NaBrF (I4/mmm); PBE0; computed band-gap energy 2.73 eV
monoclinic C2TaTi (#12), uniaxially strained by +1.5% along [001]; r2SCAN meta-GGA; volume per atom 10.8 Å³ per atom
tetragonal HfO8Si2Zr (#119); DFT (PBEsol); enthalpy of formation -3.28 eV per atom
MnFe5 (P-3m1), -1.5% biaxial strain in the (0001) plane; MACE-MPA-0 (machine-learned potential); strain-induced change in total energy 5.424 meV/atom; ⟨σ∥⟩ (tension positive) -5.069 GPa
NbS4V, 2D form; HSEsol; largest single-site spin moment (m_max) 1.479 μ_B
trigonal MoN2Zr (#164), biaxial ε∥ = +0.5%, (11-20) plane; DFT (PBE); unit-cell edge length a 2.977 angstrom; lattice parameter c 5.873 angstrom; crystal density 7.960 g cm⁻³; average nearest-neighbour interatomic distance 2.231 angstrom; minimum distance from Mo to its nearest neighbors 2.205 angstrom; longest Mo bond length in the first coordination shell 2.207 angstrom
BiSb3Se2Te4, 2D form, uniaxially strained in-plane by +0.8%, normal to a shortest lattice vector; r2SCAN+rVV10; ionization potential 5.14 eV
hexagonal HfN4NbTa2 (#187), P-6m2 ordering, 20% unlike pairs; DFT-LDA (remark: doubtful: it includes the strain energy of another functional's geometry); energy measured from that of the P3m1 ordering with an unlike-pair fraction of 20% 3.686 meV/atom
tetragonal O4TaTi (#115), P = 16 GPa; DFT (PBEsol); net magnetization 0.15 μB per atom
HfZrSiGeO8 (I-4m2), +3.6% biaxial strain in the (001) plane; DFT (PBE); strain-induced change in total energy 27.20 meV/atom; ⟨σ∥⟩ (tension positive) 9.746 GPa
tetragonal HfO8TiZr2 (#121); PBEsol+U; volume per atom 10.9 Å³ per atom
trigonal NbRe2 (#164); DFT (PBEsol); volume per atom 15.6 Å³ per atom
SrPbPI (Pmm2); DFT (PBE); volume per atom 45.5 Å³ per atom
tetragonal CNTi2 (#123), biaxial ε∥ = +1%, (001) plane; LDA (VWN) (remark: doubtful: it includes the strain energy of another functional's geometry); strain-induced change in total energy 10.66 meV/atom
monoclinic CdMgO3Zn (#4); r2SCAN meta-GGA; harmonic mean of the directional hole effective masses 0.850 m_e
PbGeP2 (I-42d); DFT-LDA (remark: doubtful); electronic DOS in a window of about ±0.2 eV centered on the Fermi energy 0.050 states/eV per atom
rhombohedral KS2Y (#166), uniaxially strained by +1.5% along [11-20]; PET-OMat-S (machine-learned potential); strain-induced change in total energy 1.395 meV/atom; tension-positive uniaxial stress 1.128 GPa
WNbCo6 (P-6m2); MACE-MPA-0 (machine-learned potential) (remark: without LO-TO splitting); highest phonon wavenumber at q = 0 (without LO–TO splitting) 265 cm^-1
cubic lead hafnate (#221); revPBE; volume per atom 14.6 Å³ per atom [observed: PbHfO3 (Pbam): volume 14.12 Å³/atom (diffraction)]
Mn3GeC (Pm-3m); DFT (PBE); volume per atom 11.0 Å³ per atom [observed: Mn3GeC (I4/mcm): volume 11.68 Å³/atom (diffraction)]
3C-silicon carbide, under +1.2% shear between [001] and [110]; DFT (PBEsol) (remark: doubtful); effective mass of electrons 0.29 m_e [observed: unstrained SiC (zincblende, F-43m): electron mass 0.31 m_e]
orthorhombic Al5Ti3 (#47), uniaxially strained by +2% along [100]; SevenNet-l3i5 (machine-learned potential); strain-induced change in total energy 1.539 meV/atom; tension-positive uniaxial stress 1.576 GPa
KLaHf2O6 (P4/mmm), at 6 GPa; PW91; volume per atom 13.7 Å³ per atom
monoclinic NiSi8Ti7 (#6), biaxial ε∥ = -2.25%, (001) plane; PET-OMat-S (machine-learned potential); volume per atom 14.2 Å³ per atom
BiSb3Te6, sheet; PBE+D3(BJ); effective mass of electrons 0.10 m_e
rhombohedral Al2O6ScTi (#146); DFT (PBE); electronic DOS in a window of about ±0.2 eV centered on the Fermi energy 0.517 states/eV per atom; degree of spin polarisation around EF 100 %; largest single-site spin moment (m_max) 0.655 μ_B
In2AlAsSb2 (P3m1); SevenNet-l3i5+D3(BJ) (machine-learned potential); softest optical mode frequency at q = 0 (negative if unstable) 27.35 cm^-1
WSi2 (Fm-3m); rSCAN (remark: doubtful: it includes the strain energy of another functional's geometry); relative total energy (P6222 phase taken as zero) 815.5 meV/atom
trigonal PtS6Sn2 (#164); DFT-LDA (remark: doubtful: it includes the strain energy of another functional's geometry); enthalpy of formation -0.51 eV per atom
tetragonal O6Pb2SnTi (#107); DFT-LDA (remark: doubtful: it includes the strain energy of another functional's geometry); enthalpy of formation -2.15 eV per atom
cubic lanthanum antimonide (#225), fixed ErSb cell; DFT (PBE); average nearest-neighbour interatomic distance 3.122 angstrom; average La-site bond length (6 nearest neighbors) 3.122 angstrom
vacancy-ordered double perovskite potassium hexachlorostannate (#225), +2% [111] uniaxial strain, lateral dimensions fixed; PBEsol+D3; computed minimum vertical band gap 2.322 eV